Calculated properties

tetragonal AgCa2Co (space group P4/mmm) was studied in MACE-MPA-0 (machine-learned potential), where its B_0 equals 39 GPa.

monoclinic Ge7Si6Sn (space group C2) (under biaxial strain of +0.5% in the (100) plane) was studied in HSE06@PBE, where its calculated smallest direct gap equals 1.348 eV.

Within DFT (PBEsol), rock-salt germanium(II) selenide (space group Fm-3m) is found to have a ρ_calc of 5.881 g cm⁻³, an average nearest-neighbour interatomic distance of 2.776 angstrom, an a-axis length of 5.553 angstrom and an average Se-site bond length (6 nearest neighbors) of 2.776 angstrom. Experimentally, it has a = 5.73 Å (high-temperature cubic B1). Experimentally, GeSe (Pnma) has a density of 5.6 g/cm³.

Within DFT (PBEsol), rhombohedral GaInLu2O6 (space group R3) is found to have a single-crystal elastic constant C33 of 219.0 GPa, a single-crystal elastic constant C44 of 66.42 GPa, a Poisson's ratio ν_H in the Hill approximation of 0.322, a polycrystalline longitudinal elastic wave velocity v_l of 5.558 km/s, a polycrystalline transverse sound velocity of 2.845 km/s and a Debye temperature from elastic constants of 410.4 K.

Within DFT (PBEsol), WMo (space group Cmme) (at 12 GPa) is found to have a longest W–X distance (X = first-shell neighbor) of 2.706 angstrom and a relative volume change of -3.580 %.

Within DFT (PBE), GaAlAsSb (space group R3m) is found to have a m_e* of 0.08 m0.

beta-Si3N4 (space group P63/m) (-2.4% uniaxial strain along [1-100]) was studied in DFT (PBEsol), where its directionally averaged hole effective mass (harmonic mean) equals 0.989 m0, its strain energy equals 5.895 meV per atom and its longitudinal stress in uniaxial tension (+) or compression (−) equals -7.256 GPa.

CGaMo2 MAX phase (under biaxial strain of -2.4% in the (0001) plane) was studied in DFT (PBEsol), where its electronic density of states near the Fermi level (within about 0.2 eV) equals 0.547 states/eV per atom and its mean in-plane normal stress in the tension-positive convention equals -5.486 GPa.

trigonal InN2Sc (space group P3m1) (under biaxial strain of +2.4% in the (0001) plane) was studied in DFT (PBE) (remark: doubtful), where its static dielectric constant equals 14.5.

Within MACE-MPA-0 (machine-learned potential), monoclinic CdHg5Te6 (space group C2) is found to have a lowest zone-center optical phonon frequency (negative if imaginary) of 15.59 1/cm.

rhombohedral Cu3Ni (space group R-3m) was studied in r2SCAN meta-GGA, where its electronic density of states near the Fermi level (within about 0.2 eV) equals 0.508 states/eV per atom and its average electron speed at the Fermi level equals 5.591 10⁵ m/s.

tetragonal Bi2CoO6 (space group P42/mnm) (in the unit cell of CoSb2O6) was studied in DFT (PBE), where its electronic density of states near the Fermi level (within about 0.4 eV) equals 0.419 states/eV per atom.

Within rev-vdW-DF2, 2H graphite (carbon) (under biaxial strain of +0.5% in the (0001) plane) (remark: without LO-TO splitting) is found to have a highest-frequency Γ mode without LO–TO splitting of 1537 1/cm. In experiments on unstrained C (hexagonal graphite, P63/mmc), the highest zone-centre phonon is 1588 cm⁻¹ (infrared spectroscopy).

In2ScAlN4 (space group Pm) (+3% biaxial strain in the (100) plane) was studied in GW (G₀W₀@PBE), where its calculated energy gap equals 1.63 eV.

orthorhombic Co2Ni3Si10 (space group Immm) ([010] axis strained uniaxially by +2.4%) was studied in GFN1-xTB (tight binding), where its strain energy equals 0.724 meV per atom and its longitudinal stress in uniaxial tension (+) or compression (−) equals 0.768 GPa.

Within DFT (PBE), orthorhombic BNaSe2 (space group Pmc21) (in the unit cell of NaBS2) is found to have an electronic density of states near the Fermi level (within about 0.4 eV) of 0.209 states/eV per atom.

Within RPBE, hexagonal CrNbSe2 (space group P-6m2) (under biaxial strain of -2% in the (10-10) plane) (remark: not the ground state) is found to have a magnetic moment of 1.05 μB/atom.

TaNbP2 (space group Pc) (+2% biaxial strain in the (001) plane) was studied in DFT (PBEsol) (remark: without LO-TO splitting), where its highest-frequency Γ mode without LO–TO splitting equals 394 1/cm.

Within r2SCAN meta-GGA, Ge2ZrTiO6 (space group R3m) (remark: doubtful: it includes the strain energy of another functional's geometry) is found to have a formation energy of -2.52 eV/atom.

Within DFT (PBEsol), cubic AlLi2Ru (space group F-43m) is found to have an electronic density of states near the Fermi level (within about 0.2 eV) of 0.380 states/eV per atom, an average electron speed at the Fermi level of 5.773 10⁵ m/s, a Hill shear modulus of 41.19 GPa, an E_Hill of 107.3 GPa, a single-crystal elastic constant C11 of 116.9 GPa and a single-crystal elastic constant C12 of 77.07 GPa.

orthorhombic Cd2HgTe3 (space group C222) was studied in DFT (PBE), where its a-axis length equals 6.632 angstrom, its lattice parameter b equals 19.89 angstrom, its length of lattice vector c equals 6.631 angstrom, its ρ_calc equals 6.137 g cm⁻³, its average nearest-neighbour interatomic distance equals 2.869 angstrom and its shortest bond length from Te to its first coordination sphere equals 2.867 angstrom.

Within PW91, rhombohedral Ba2LaO6Ta (space group R-3) (ε_biax = +4.5% in the (0001) plane, all other strains zero) (remark: doubtful) is found to have a directionally averaged hole effective mass (harmonic mean) of 2.791 m0.

Within DFT-LDA, cubic HgNi (space group Pm-3m) is found to have an electronic density of states near the Fermi level (within about 0.2 eV) of 0.566 states/eV per atom and an average electron speed at the Fermi level of 5.922 10⁵ m/s.

A sheet of ZrTi2SnS8 (+4% biaxial strain in its plane) was studied in DFT (PBEsol), where its strain energy equals 28.61 meV per atom and its mean in-plane stress (σ_xx + σ_yy)/2 (negative in compression) equals 3.036 N/m.